First-principles data

Crystal, Space group, System, experimental value, Functional, Remark, Result
Ru2GeSi, Pmn21, -, -, DFT (PBE), -, heat of formation -0.37 eV per atom
Ti3Nb3Al2C4, P3m1, -, -, DFT (PBE), -, density of electronic states g(E) within roughly 0.4 eV on either side of the Fermi level 0.360 states/eV per atom
As2O5, "Fdd2, #43", -2.4% biaxial strain in the (100) plane, -, DFT (PBEsol), -, longest As–X distance (X = first-shell neighbor) 1.777 Å; strain component in the direction normal to (100) 1.972 %
CoPtRuSi6, "P3m1, #156", +0.75% shear strain between [1-100] and [0001], -, DFT (PBEsol), -, mean nearest-neighbour distance 2.345 Å; minimum first-shell distance around Co 2.235 Å; longest Co–X distance (X = first-shell neighbor) 2.371 Å
GeHf4O16SiSn2, "P-4m2, #115", -, -, MACE-MPA-0+D3(BJ) (machine-learned potential), -, heat of formation -2.83 eV per atom
NaCuZnTe2, P-4m2, -, -, PBE+D3(BJ)+SOC, doubtful: it includes the strain energy of another functional's geometry, heat of formation -0.23 eV per atom
Li2NbO6Ta, "C2/m, #12", +2.4% uniaxial strain along [100], -, HSE06@PBE, -, calculated minimum direct band gap 5.810 eV
BrIKLi, "R3m, #160", at 1.5 GPa, -, DFT (PBE), -, cell parameter a 4.311 Å; length of lattice vector c 22.22 Å; volumetric mass density 3.522 g cm⁻³; mean nearest-neighbour distance 2.984 Å; average nearest-neighbor distance at the 6-coordinate Li site 2.922 Å
NbMo2WSe8, Pmm2, +1.5% biaxial strain in the (010) plane, -, optB88-vdW, -, calculated band gap 0.00 eV
C2NbTa, "P-6m2, #187", -, -, PET-OMat-S (machine-learned potential), -, heat of formation -0.51 eV per atom
AsN2Sb, -, "free-standing 2D crystal, +2.25% biaxial strain in its plane", -, PET-MAD-S 1.6+D3(BJ) (machine-learned potential), -, "E(ε) − E(0) 8.389 meV/atom; average in-plane stress σ2D (+ tensile, − compressive) 1.813 N/m"
rock-salt SnS, Fm-3m, -, volume 24.39 Å³/atom (diffraction), DFT (PBE), -, average volume per atom 24.8 Å^3/atom
TiS2, P-3m1, "+1.5% biaxial strain in the (0001) plane, other dimensions held", -, GFN1-xTB (tight binding), doubtful: it relaxed to a cell whose proportions differ from the given one's by over 8%, frequency of the lowest Γ-point optical mode (negative values denote imaginary frequencies) 212.0 1/cm
Bi2CrMn, "P-3m1, #164", -, -, r2SCAN+rVV10, -, density of electronic states g(E) within roughly 0.2 eV on either side of the Fermi level 0.326 states/eV per atom; Fermi-surface average of vF 7.137 10⁵ m/s; spin polarization P close to the Fermi level 60.17 %; largest atomic spin magnetic moment 3.980 Bohr magnetons
3C-CSi, -, +1.2% uniaxial strain along [110], unstrained CSi (F-43m): volume 10.35 Å³/atom (diffraction), non-SCC DFTB (tight binding), -, average volume per atom 10.6 Å^3/atom
GaBP2, P-4m2, -, -, DFT-LDA, without LO-TO splitting, top zone-centre optical mode 691 1/cm